Ca4Y2Mn3Al9 (P-3m1)
functional: DFT (r2SCAN)
shear modulus: 52 GPa
Young's modulus: 123 GPa

CdSe (I432)
functional: r²SCAN+rVV10
shear modulus: 5 GPa
Young's modulus: 15 GPa
experimental value: CdSe (P63mc): shear modulus = 15.29 GPa (polycrystal, 295 K, from pulse-echo speeds of sound), Young's modulus = 50 GPa